DFT results

hexagonal KPSn in P6<sub>3</sub>mc, neutral vacant K site (VK), supercell size: 24 atoms, reference: pure elements by PET-OMat-S (machine-learned potential) -> formation enthalpy 1.24 eV
wurtzite CdTe in P6<sub>3</sub>mc by PBE+D3(BJ) (remark: doubtful: it includes the strain energy of another functional's geometry) -> formation energy per atom -0.35 eV atom⁻¹ [experiment: CdTe (zincblende, F-43m): formation enthalpy -22.1 kcal/mol]
rhombohedral CdTe<sub>2</sub>Zn(11-20) surface in R3m, slab thickness = 4.5 Å by PW91 -> EA 3.37 eV
transjordanite (Ni<sub>2</sub>P), neutral P-on-Ni antisite (PNi) (11-fold site), periodic cell with 27 atoms by DFT (PBEsol) -> density of electronic states g(E) within roughly 0.4 eV on either side of the Fermi level 0.525 states/eV per atom
ZnSnO3 in C2/m by rigid-ion Morse (force field) (remark: without LO-TO splitting) -> maximum zone-center phonon frequency (no LO-TO splitting) 786 cm-1
Ag2SnTe3 in Imm2, (100) surface, 6.8 Å film by DFT-LDA -> density of electronic states g(E) within roughly 0.2 eV on either side of the Fermi level 0.352 states/eV per atom
O<sub>2</sub>Ti-B(001) surface, slab thickness = 12.5 Å by Buckingham (force field) -> surface energy γ 1.04 J/m² [experiment: O2Ti (rutile, P42/mnm): mean surface energy 2.2 J/m² (anhydrous surface)]
CdI2-type Br<sub>2</sub>Fe, two-dimensional (2D) nanosheet, 4-layer-thick film by DFT-LDA -> work function φ 5.14 eV
Sc2In2AlN5 in Imm2, (010) surface, 6.8 Å film by DFT (PBEsol) -> surface energy γ 1.01 J/m²
tetragonal MoPd<sub>2</sub>Si<sub>4</sub>Ti in P4/mmm, neutral vacant Ti site (VTi), periodic cell with 32 atoms by DFT (PBEsol) -> density of electronic states g(E) within roughly 0.4 eV on either side of the Fermi level 0.464 states/eV per atom
CuRh2O4 in Fd-3m by DFT (PBEsol) -> mean atomic volume 10.9 Å³/atom [experiment: CuRh2O4 (I41/amd): volume 10.76 Å³/atom (295 K, diffraction)]
Ni2CuAg3 in Amm2 by MACE-MPA-0 (machine-learned potential) -> G<sub>H</sub> 39.89 GPa, modulus of elasticity (Hill average) 106.5 GPa, highest zone-center phonon frequency of the computed cell 196.4 cm-1, energy relative to the composition-weighted average of NiCu<sub>2</sub> and NiAg<sub>2</sub> in their I4/mmm forms 40.23 meV/atom, Poisson's ratio (Voigt–Reuss–Hill average) 0.335, polycrystalline longitudinal sound velocity 4.112 km s⁻¹
β-MoSi2 in P6222, (0001) surface, 8.8 Å film by PW91 -> work function φ 4.19 eV [experiment: MoSi2 (I4/mmm): work function 4.73 eV]
monoclinic AlGaN<sub>2</sub> in Cm, neutral Ga-on-Al antisite (GaAl) (site 3 of 3), supercell size: 48 atoms, reference: pure elements by DFT-LDA (remark: doubtful: it includes the strain energy of another functional's geometry) -> formation enthalpy 1.81 eV
In2TeSe in P63mc, sheet, 1 layer by r2SCAN+D3(BJ) -> cleaving energy 0.25 J/m²
tetragonal AsGa<sub>4</sub>P<sub>3</sub> in P-4m2, neutral interstitial P (P<sub>i</sub>), supercell size: 32 atoms, reference: pure elements by PW91 (remark: doubtful: it includes the strain energy of another functional's geometry) -> formation enthalpy 3.51 eV
rhombohedral GaLiTe<sub>2</sub> in R3m by DFT (PBE) -> calculated occupied-unoccupied gap 0.000 eV
hexagonal Cu<sub>3</sub>Sn(0001) surface in P6<sub>3</sub>/mmc, slab thickness = 6.5 Å by PBE+D3 -> density of electronic states g(E) within roughly 0.2 eV on either side of the Fermi level 0.413 states/eV per atom
marcasite-type OsP<sub>2</sub>(010) surface, slab thickness = 11.8 Å by DFT (PBE) -> EA 4.81 eV
Hf3ZrS8 in C2/m, neutral Hf vacancy (site 2 of 2), 24-atom cell by DFT-LDA (remark: doubtful: the moment doesn't fit the electron count, so bands are partly filled on this k-mesh) -> M<sub>tot</sub> per cell 0.585 μB, largest single-site spin moment (m<sub>max</sub>) 0.078 μB
monoclinic IrRuSe<sub>4</sub> in P2<sub>1</sub>/c by SCAN (remark: doubtful: it includes the strain energy of another functional's geometry) -> energy relative to the composition-weighted average of RuSe<sub>2</sub> and IrSe<sub>2</sub> in their Pa-3 forms 3.559 meV/atom
ZrNi4Zn in F-43m, Ti substituting for Zr, 1 in 4 by DFT (PBEsol) -> substitution energy 0.67 eV
rhombohedral AlCTiW in R3m by DFT (PBE) -> unit-cell parameter a 3.029 angstrom, unit-cell edge length c 20.75 angstrom
tetragonal AsO<sub>5</sub>Ta in P4/nmm by SevenNet-0 (machine-learned potential) -> mean atomic volume 13.3 Å³/atom
orthorhombic AsGa<sub>3</sub>PSb in Imm2 by DFT-LDA -> unit-cell parameter a 4.025 angstrom, b 4.027 angstrom, unit-cell edge length c 17.03 angstrom, density 5.255 g/cm³, mean NN distance 2.435 angstrom, separation of the closest pair of atoms 2.387 angstrom
HfSnSe4 in Imma by PET-OMAD-S (machine-learned potential) -> mean atomic volume 25.6 Å³/atom
rhombohedral AgAsBiI(11-20) surface in R3m, slab thickness = 10.4 Å by HSE06+D3(BJ) (remark: doubtful: the cells may differ in a second way, such as a distortion that only some of them made, so their differences needn't come from the stated change) -> EA 4.23 eV
Cu, film, in (111) orientation,, roughly 8 Å in thickness, outermost Cu sites occupied by Fe by DFT (PBE) -> density of electronic states g(E) within roughly 0.2 eV on either side of the Fermi level 0.998 states/eV per atom, spin polarization ratio near the Fermi energy -60.49 %, largest single-site spin moment (m<sub>max</sub>) 2.598 μB
trigonal Se<sub>8</sub>Sn<sub>3</sub>Zr in P-3m1 by LAK -> hole effective mass m<sub>h</sub>* harmonically averaged over directions 0.310 m0
PbF2 in Fm-3m, Cl substituting for F, 1 in 16 by HSE06@PBE -> calculated widest band gap in the vicinity of the Fermi level 5.300 eV, calculated occupied-unoccupied gap 5.300 eV [experiment: undoped PbF2 (CaF2 type, Fm-3m): band gap 5.0 eV (approximate)]
Zr8C3N5 in Cm, B substituting for C (site 2 of 3), 1 in 9 by r2SCAN meta-GGA -> density of electronic states g(E) within roughly 0.4 eV on either side of the Fermi level 0.270 states/eV per atom
SnSTe in P3m1, sheet, 4 layers by r2SCAN+D3(BJ) -> cleaving energy 0.35 J/m²